## Ca2SmTaO6 in P21
DFT (r2SCAN) results
atomic volume: 13.3 Å³/atom

## Al4Ga2O9 in P-3c1
DFT (r2SCAN) results
atomic volume: 8.9 Å³/atom

## BaPd5Sb4 in C2/m
DFT (r2SCAN) results
atomic volume: 24.3 Å³/atom

## Nb3O6Y in P-62m
DFT (r2SCAN) results
atomic volume: 12.8 Å³/atom

## Cu3Ga3Zn in R-3m
DFT (r2SCAN) results
atomic volume: 14.5 Å³/atom

## Ba2ZrTiO6 in Fm-3m
DFT (r2SCAN) results
atomic volume: 13.7 Å³/atom

## In2NbS2 in P-6m2
r2SCAN+rVV10 results
atomic volume: 21.8 Å³/atom

## WO3 in R3m
DFT (r2SCAN) results
atomic volume: 14.0 Å³/atom
experiment: WO3 (P21/c): volume = 13.24 Å³/atom (diffraction)

## Sr5Ta4O15 in P-3m1
hybrid DFT (HSE06) results
atomic volume: 13.3 Å³/atom

## SbSe2Tl in Fd-3m
r2SCAN+rVV10 results
atomic volume: 27.9 Å³/atom
experiment: SbSe2Tl (Cmmm): volume = 28.21 Å³/atom (diffraction)

## As3GeIn4 in I-42m
r2SCAN+rVV10 results
atomic volume: 28.3 Å³/atom

## HgIn2Te4 in R3
r2SCAN+rVV10 results
atomic volume: 37.5 Å³/atom
experiment: HgIn2Te4 (I-4): volume = 33.81 Å³/atom (diffraction)

## Ag2Ni3(TeO6)(TeO3) in P1
r2SCAN+U results
atomic volume: 12.5 Å³/atom

## Cu3Ga2O6V in Cmcm
r2SCAN+U results
atomic volume: 11.1 Å³/atom

## Ba5Cu4Pd4 in Pmma
r2SCAN+rVV10 results
atomic volume: 26.0 Å³/atom

## germanium dioxide (GeO2) in I4/m
hybrid DFT (HSE06) results
atomic volume: 10.2 Å³/atom
experiment: GeO2 (P42/mnm): volume = 9.26 Å³/atom (diffraction)

## ZnCoS2 in Pmc21
r2SCAN+rVV10 results
atomic volume: 18.7 Å³/atom

## Be2Si2C3 in I-4m2
hybrid DFT (HSE06) results
atomic volume: 8.7 Å³/atom

## B6Nb2Sc in P6/mmm
DFT (r2SCAN) results
atomic volume: 9.4 Å³/atom

## C3Ti2V in Immm
DFT (r2SCAN) results
atomic volume: 9.7 Å³/atom

## IrO2Pt in R-3m
SCAN results
atomic volume: 12.3 Å³/atom

## GaNTi3 in Pm-3m
DFT (r2SCAN) results
atomic volume: 13.7 Å³/atom

## Mg2Ti6Zn in Fmmm
r2SCAN+rVV10 results
atomic volume: 17.7 Å³/atom

## CrGe2Li6Mg3O12 in P1
r2SCAN+U results
atomic volume: 10.9 Å³/atom

## Cu2LaSn2 in P4/nmm
DFT (r2SCAN) results
atomic volume: 21.5 Å³/atom
experiment: volume = 20.94 Å³/atom (diffraction)

## In2MgN22P12 in Pm
DFT (r2SCAN) results
atomic volume: 13.1 Å³/atom

## CsTlAg2Mn6Te8 in Pmc21
r2SCAN+rVV10 results
atomic volume: 32.8 Å³/atom

## AsSSi in P-1
r2SCAN+rVV10 results
atomic volume: 23.2 Å³/atom

## gallium phosphide (GaP) in P42/mnm
DFT (r2SCAN) results
atomic volume: 21.4 Å³/atom
experiment: GaP (F-43m): volume = 20.24 Å³/atom (diffraction)

## As3Hf2RbTe6Zr4 in C2/m
DFT (r2SCAN) results
atomic volume: 31.3 Å³/atom

## Sc3SeTe2 in R-3m
DFT (r2SCAN) results
atomic volume: 23.5 Å³/atom

## Si3W2 in I4/mmm
DFT (r2SCAN) results
atomic volume: 13.7 Å³/atom